Experimentally, CoAs3 (Im-3) has a = 8.2 Å (skutterudite). skutterudite cobalt triarsenide was studied in HSE06+D3, where its a equals 8.057 Å. Experiment gives SrB6 (Pm-3m) a = 4.2 Å (CaB6 type (D21)). strontium boride (SrB$_6$) (Pm$\bar{3}$m) was studied in DFT-PBEsol, where its a equals 4.172 Å. Experimentally, CoB (Pnma) has a = 5.25, b = 3.042, c = 3.956 Å (powder X-ray diffraction, on the paper's own axes). cobalt monoboride (CoB) (Pnma) was studied in revTPSS, where its a equals 5.083 Å, its unit-cell parameter b equals 3.042 Å and its c lattice constant equals 3.885 Å. Experiment gives CsH2PO4 (P21/m) a = 7.912, b = 6.383, c = 4.88 Å (X-ray diffraction, on the paper's own axes). monoclinic CDP (P2$_1$/m) was studied in B3LYP, where its a equals 4.978 Å, its unit-cell parameter b equals 6.496 Å, its c lattice constant equals 8.144 Å and its β equals 109.01 °. Measurements on CuF2 (P21/c) find a = 3.294, b = 4.568, c = 5.358 Å (4.2 K, neutron powder diffraction, on the paper's own axes). monoclinic cupric fluoride was studied in r2SCAN0, where its a equals 3.290 Å, its unit-cell parameter b equals 4.523 Å, its c lattice constant equals 5.314 Å and its β equals 121.29 °. Pb$_2$Nb$_2$O$_{15}$Se$_4$ (C2/c) was studied in PBE0, where its a equals 26.660 Å, its unit-cell parameter b equals 7.133 Å, its c lattice constant equals 7.747 Å and its β equals 94.52 °. CuF (F-43m) was studied in rev-vdW-DF2, where its a equals 4.834 Å. In experiments on Na (Im-3m), a = 4.291 Å (bcc). Within r2SCAN+D3, elemental sodium (Na) (Im$\bar{3}$m) is found to have an a of 4.166 Å. Experiment gives Al2Lu (Fd-3m) a = 7.742 Å (powder XRD). Within optB88-vdW, cubic Laves phase Al$_2$Lu is found to have an a of 7.725 Å. When GaAs (F-43m) is measured, a = 5.653 Å (cubic zinc blende, XRD peak at bulk reference position). zinc-blende GaAs (F-43m) was studied in r2SCAN+D4, where its a equals 5.643 Å. When DyVO4 (I41/amd) is measured, a = 7.143, c = 6.313 Å (diffraction). zircon dysprosium orthovanadate was studied in optB86b-vdW, where its a equals 7.136 Å and its c lattice constant equals 6.280 Å. Within DFT-PBEsol, Heusler VRu$_2$Si is found to have an a of 5.872 Å.